Ti$_3$WHfC$_5$ in #160 / PET-OMat-S (machine-learned potential) / compression modulus: 266 GPa
MnTlKO$_2$ in #40 / PBE+U / net spin moment: 0.00 μB/atom
HfSnS$_4$ in #65 / DFT (PBEsol) / volume per atom: 22.5 A^3/atom
Si2Bi3PO14 in P1 / DFT (PBEsol) (remark: doubtful) / harmonic mean of the directional hole effective masses: 3.256 m0
HfZrSiGe in #25 / DFT (LDA) / crystal density: 8.778 g/cc / average nearest-neighbor distance: 2.693 Å / length of lattice vector a: 3.867 Å / unit-cell parameter b: 7.473 Å / cell parameter along the c axis: 4.849 Å / average distance from the Hf site to its 6 nearest neighbors: 2.751 Å
Sr2PdO3 in Immm, +1.2% biaxial strain in the (001) plane / DFT (r2SCAN) (remark: without LO-TO splitting) / highest optical phonon frequency at Γ: 577 1/cm
ZnPb$_3$S$_3$Se in #6 / PET-MAD-S 1.6+D3(BJ) (machine-learned potential) / formation energy: -0.62 eV per atom
PtFe$_2$Mn in #156, with the lattice vectors of MnFe$_2$Co / DFT (PBE) (remark: doubtful) / average nearest-neighbor distance: 2.346 Å / average distance from the Pt site to its 12 nearest neighbors: 2.522 Å
W$_3$VGe$_2$Si$_6$ in #8 / DFT (PBEsol) / volume per atom: 13.6 A^3/atom
MoWS$_3$Te in #11 / r2SCAN+rVV10 / length of lattice vector a: 5.616 Å / unit-cell parameter b: 3.256 Å / cell parameter along the c axis: 13.25 Å / crystal density: 6.906 g/cc / average nearest-neighbor distance: 2.453 Å / lattice angle β of the conventional cell: 92.30 degrees
CdPbSe$_2$ in #166 / PET-OMAD-S (machine-learned potential) / frequency of the lowest Γ-point optical mode (negative values denote imaginary frequencies): 62.47 1/cm
SnIn$_3$ in #59 / MACE-MPA-0 (machine-learned potential) / frequency of the lowest Γ-point optical mode (negative values denote imaginary frequencies): 18.92 1/cm
β-TaNO, +3% strain along the [100] axis, no transverse cell relaxation / DFT (PBE) / average nearest-neighbor distance: 2.048 Å / shortest O–neighbor distance in the first coordination shell: 2.032 Å / longest O bond length in the first coordination shell: 2.171 Å
β-silicon carbide, ε$_{biax}$ = +3% in the (111) plane, all other strains zero / DFT (PBEsol) / strain energy: 32.20 meV atom⁻¹ / avg. in-plane stress (+ = tension): 15.86 GPa
Zn$_4$MgO$_5$ in #12, +1.5% uniaxial strain parallel to [001] / DFT (r2SCAN) / conduction-band effective mass: 0.24 m0
wurtzite indium phosphide in #186 / PBEsol+D3(BJ) / volume per atom: 25.1 A^3/atom [expt.: InP (F-43m): volume = 25.41 Å³/atom (diffraction)]